Calculated properties

| crystal | symmetry | system | theory | remark | result | lab value |
|---|---|---|---|---|---|---|
| TaW2N3 | Cm | - | DFT (PBEsol) | - | mean density of states in a window of roughly ±0.2 eV centred on EF 0.425 states/eV per atom; Voigt–Reuss–Hill shear modulus 204.6 GPa; VRH-averaged elastic modulus E 522.4 GPa; direction-averaged Drude plasma frequency 6.097 eV; product of resistivity and electron mean free path, averaged over directions 7.707 10⁻¹⁶ Ω m²; ν_VRH 0.277 | - |
| ordered Zr0.25Ti0.5Hf0.25O2 | No. 65 | keeping the ZrTi2GeO8 lattice | HSE06 hybrid DFT | - | mean distance to the closest neighbouring atom 1.932 Å; average Hf-site bond length (6 nearest neighbors) 2.018 Å | - |
| L12 TiIr3 | Pm-3m | +1% biaxial strain in the (001) plane | r2SCAN meta-GGA | - | mean density of states in a window of roughly ±0.2 eV centred on EF 0.649 states/eV per atom; mean carrier speed at the Fermi energy 4.913 10⁵ m/s; strain energy 4.312 meV/atom; mean biaxial stress (tension positive) 4.654 GPa | - |
| V2MoTi | No. 71 | - | r2SCAN+rVV10 | - | mean density of states in a window of roughly ±0.4 eV centred on EF 1.559 states/eV per atom | - |
| P2Se3 | P-3m1 | - | HSE03 | - | theoretical minimum vertical band gap 0.669 eV | - |
| RbNiH | No. 63 | - | r2SCAN+rVV10 | doubtful: the cells may be in different spin or electronic states, so their differences needn't come from the stated change | mean density of states in a window of roughly ±0.2 eV centred on EF 0.224 states/eV per atom | - |
| Ba2CrVSO5 | No. 107 | keeping the Ba2CrNbSO5 lattice | r2SCAN meta-GGA | - | net magnetic moment μ 0.3 Bohr magnetons per atom | - |
| ordered Sr0.5Ca0.5Mg2InSn | No. 38 | - | PET-MAD-S 1.6 (machine-learned potential) | without LO-TO splitting | maximum zone-center phonon frequency (no LO-TO splitting) 256 cm⁻¹ | - |
| BaSr3Ca2O6 | No. 12 | - | r2SCAN0 | - | theoretical band-gap energy 5.1 eV | - |
| EuC2 | No. 139 | - | r2SCAN meta-GGA | - | mean density of states in a window of roughly ±0.2 eV centred on EF 1.536 states/eV per atom; mean carrier speed at the Fermi energy 0.809 10⁵ m/s; spin polarisation of the electronic states near the Fermi level 93.32 %; largest local spin magnetic moment μ_spin 6.631 μ_B | - |
| CsHO | No. 36 | -3% isotropic strain within the (001) plane | DD-r2SCANH | - | theoretical band-gap energy 7.5 eV | - |
| CdSc3N | Pm-3m | - | MACE-MPA-0 (machine-learned potential) | - | lowest optical phonon frequency at Γ (imaginary shown as negative) 141.2 cm⁻¹ | - |
| Hf3Pd3Cu2AuIn3 | No. 44 | - | vdW-DF2 | - | heat of formation -0.3 eV per atom | - |
| ZrSnSSe3 | No. 156 | external pressure of 1.5 GPa | PET-MAD-S 1.6+D3(BJ) (machine-learned potential) | - | atomic volume 24 Å³/atom | - |
| ordered SnPbSTe0.5Se0.5 | No. 6 | - | r2SCAN+rVV10 | - | heat of formation -0.5 eV per atom | - |
| ordered GaP0.8Sb0.2 | No. 44 | - | rev-vdW-DF2 | - | theoretical band-gap energy 0.6 eV | - |
| ordered CuGa0.5Al0.5Te2 | No. 121 | - | r2SCAN meta-GGA | - | directional harmonic mean hole mass ⟨1/mh*⟩⁻¹ 0.216 m0 | - |
| CaMn2As2 | No. 164 | +3% (0001) biaxial strain, out-of-plane dimension fixed | DFT (PBEsol) | not the ground state | lowest optical phonon frequency at Γ (imaginary shown as negative) 90.20 cm⁻¹ | - |
| TaWMo2As4 | Amm2 | - | r2SCAN meta-GGA | - | atomic volume 16 Å³/atom | - |
| Fr2CdH4 | No. 139 | +5.4% shear, axes [001] and [110] | PET-MAD-S 1.6+D3(BJ) (machine-learned potential) | doubtful: it relaxed to a cell whose proportions differ from the given one's by over 8% | lowest optical phonon frequency at Γ (imaginary shown as negative) -62.43 cm⁻¹ | - |
| Mg2BN2Br | C2/c | - | PBEsol+SOC | - | lowest optical phonon frequency at Γ (imaginary shown as negative) 58.18 cm⁻¹ | - |
| CaIr2SiGe | I4mm | +1% biaxial strain in the (100) plane | WC | - | mean density of states in a window of roughly ±0.2 eV centred on EF 0.277 states/eV per atom | - |
| BaPdO3 | No. 194 | - | DFT-LDA | doubtful: it includes the strain energy of another functional's geometry | heat of formation -1.7 eV per atom | - |
| BaRhO6I | P312 | +2.25% shear strain between [11-20] and [0001] | SCAN+rVV10 | - | strain energy 0.925 meV/atom; shearing stress (τ) 0.852 GPa | - |
| ZnSiN2 | No. 122 | - | DFT (PBEsol) | - | lowest optical phonon frequency at Γ (imaginary shown as negative) 179.1 cm⁻¹; mean electronic dielectric constant ε∞ 5.238; long-wavelength refractive index n∞ averaged over polarisation directions 2.289; ne − no -0.032 | ZnSiN2 (Pna21): refractive index = 2.179 (film, at 676.4 nm, in the basal plane, TE min guided mode, assumed to be n_x) |
| L21 Ru2MnGa | - | - | PBEsol+DMFT | not the ground state | largest local d moment surviving at long times in the paramagnet 2.840 μ_B; instantaneous d-shell moment (maximum over sites) 3.164 μ_B | - |
| MgLu2HfO6 | R-3 | on the lattice of MgLa2HfO6 | r2SCAN+D3(BJ)-ATM | - | theoretical band-gap energy 4.3 eV | - |
| Pd7In | No. 139 | - | PET-OMAD-S (machine-learned potential) | - | heat of formation -0.2 eV per atom | - |
| Ba2Ag2SnAs | No. 187 | - | AM05 | - | theoretical band-gap energy 0.0 eV | - |
| ordered AgAlSe1.5Te0.5 | No. 5 | - | PET-OMAD-S (machine-learned potential) | without LO-TO splitting | maximum zone-center phonon frequency (no LO-TO splitting) 345 cm⁻¹ | - |
| fergusonite LaNbO4 | - | -1% isotropic strain within the (010) plane | r2SCAN meta-GGA | without LO-TO splitting | maximum zone-center phonon frequency (no LO-TO splitting) 808 cm⁻¹ | LaNbO4 (C2/c): highest zone-centre phonon = 803 cm⁻¹ (at room temperature, by Raman spectroscopy, on a polycrystal) |
| MgZrIrGa | No. 216 | - | HSE06 hybrid DFT | - | theoretical band-gap energy 1.4 eV | - |